We ran r2SCAN meta-GGA on hexagonal InGaO3 [P63/mmc] and found that its volume is 11.5 Å³/atom. In experiments on it, the volume is 11.42 Å³/atom (diffraction).
We ran r²SCAN+rVV10 on a randomly mixed alloy of Pb0.733Ru0.267Te [Fm-3m] (remark: The cell didn't keep the structure that is given, since its atoms moved up to 1.6 Å from their sites and it was strained by 4%, so its values are those of a distorted form) and found that its volume is 30.0 Å³/atom.
We ran r2SCAN meta-GGA on ZrNi4As2 [P42/mnm] and found that its volume is 13.2 Å³/atom.
When a randomly mixed alloy of Sc0.625Y0.375AlO3 [Pnma] is calculated with r2SCAN meta-GGA, the volume is 9.7 Å³/atom.
We ran r²SCAN+rVV10 on a randomly mixed alloy of Mo0.95Zr0.05Se2 [R3m] and found that its volume is 20.7 Å³/atom.
We ran r²SCAN+rVV10 on a random alloy of Cu2CdGeTeSe3 [I-42m] and found that its volume is 24.0 Å³/atom.
We ran r2SCAN meta-GGA on pyrochlore bismuth stannate [Fd-3m] and found that its volume is 13.6 Å³/atom.
We ran r2SCAN meta-GGA on a randomly mixed alloy of ZnCdS (63.6% Zn) [F-43m] and found that its volume is 21.5 Å³/atom.
When a randomly mixed alloy of Nb0.75Mo0.25 [Im-3m] is calculated with r2SCAN meta-GGA, the volume is 17.3 Å³/atom.
We ran r2SCAN meta-GGA on defect chalcopyrite zinc gallium selenide and found that its volume is 24.2 Å³/atom.
We ran r2SCAN meta-GGA on a randomly mixed alloy of LaRh0.733Pt0.267 [Cmcm] and found that its volume is 24.1 Å³/atom.
We ran r2SCAN meta-GGA on CaGa2O4 (calcium gallate) [Pna21] and found that its volume is 13.0 Å³/atom. As measured, it has a volume of 12.69 Å³/atom (diffraction).
We ran r2SCAN meta-GGA on Ca3GeN3 [R-3] and found that its volume is 16.1 Å³/atom.
We ran r2SCAN meta-GGA on a randomly mixed alloy of LuV0.25As0.75O4 [I41/amd] and found that its volume is 12.6 Å³/atom.
When Ta2PtSe2S4 [C2/m] is calculated with r²SCAN+rVV10, the volume is 20.7 Å³/atom.
When cubic spinel zinc thioaluminate is calculated with r2SCAN meta-GGA, the volume is 17.9 Å³/atom. As measured, ZnAl2S4 (Fd-3m) has a volume of 17.88 Å³/atom (diffraction).